{"formula": "BaW6Br3Cl11", "sg": "P21", "xc": "r2SCAN", "modulus of elasticity in shear [GPa]": 3, "Young's modulus [GPa]": 8}
{"formula": "ScTi2", "sg": "P6/mmm", "xc": "r2SCAN", "calculated energy band gap [eV]": 0.00}
{"formula": "Ti5GeN4", "sg": "P63/mmc", "xc": "r2SCAN", "modulus of elasticity in shear [GPa]": 147, "Young's modulus [GPa]": 366}
{"formula": "MgGe2O5", "sg": "Pmma", "xc": "HSE06", "ΔH_f [eV/atom]": -2.00}
{"formula": "Ta3NbO6", "sg": "P-1", "case": "(100) surface", "xc": "r2SCAN", "surface formation energy [J m-2]": 1.09}
{"formula": "Co2Pt", "sg": "Cmcm", "xc": "r2SCAN", "largest local moment [Bohr magnetons]": 2.08, "magnetisation μ_0M [T]": 1.31, "magnitude of the spin polarisation of the Fermi-level density of states [%]": 59, "energy advantage of parallel spin alignment over the best alternative arrangement [meV per magnetic atom]": 89}
{"formula": "Nb3W", "sg": "P4/mmm", "case": "(106) surface", "xc": "r2SCAN", "surface formation energy [J m-2]": 2.53}
{"formula": "Al2Sn3F12", "sg": "P-3m1", "xc": "r2SCAN", "ρ_calc [g/cm³]": 4.60, "E_coh per atom [eV/atom]": 4.63}
{"formula": "Ge31Si", "sg": "P3m1", "xc": "HSE06", "calculated energy band gap [eV]": 0.71}
{"formula": "TaVO4", "sg": "I41md", "xc": "Boltzmann equation in r2SCAN+U", "κ_C/(κ_P + κ_C) at T = 300 K (r2SCAN+U phonon BTE) [%]": 4.52, "mean fractional linewidth ⟨Γ/ω⟩ at T = 300 K from the r2SCAN+U phonon Boltzmann equation [%]": 1.73}
{"formula": "manganese silicon nitride", "sg": "Pmc21", "observed": "MnSiN2 (Pna21): volume = 10.83 Å³/atom (diffraction)", "xc": "r2SCAN", "atomic volume [Å3/atom]": 10.6}
{"formula": "Zr10Al9C16", "sg": "P63/mmc", "xc": "Meep, on r2SCAN", "extinction ratio of the wire-grid polariser at a wavelength of 248 nm [dB]": 49.9}
{"formula": "Sc2GaS4", "sg": "C2/m", "xc": "r2SCAN", "ρ_calc [g/cm³]": 3.02}
{"formula": "FeInF5", "sg": "C2/c", "xc": "derived from displacements and Berry phases for the dielectric response (r2SCAN+U)", "lowest polar phonon frequency [1/cm]": 90}
{"formula": "Ba2Te7O16", "sg": "C2", "xc": "PBE0", "calculated minimum vertical gap between the valence and conduction bands [eV]": 4.87, "calculated band gap with SOC [eV]": 4.68, "ρ_calc [g/cm³]": 5.22, "energy above the lowest-energy combination of other phases [meV atom⁻¹]": 55}
{"formula": "Nb2VO6", "sg": "P42/mnm", "xc": "HSE06", "calculated energy band gap [eV]": 0.75}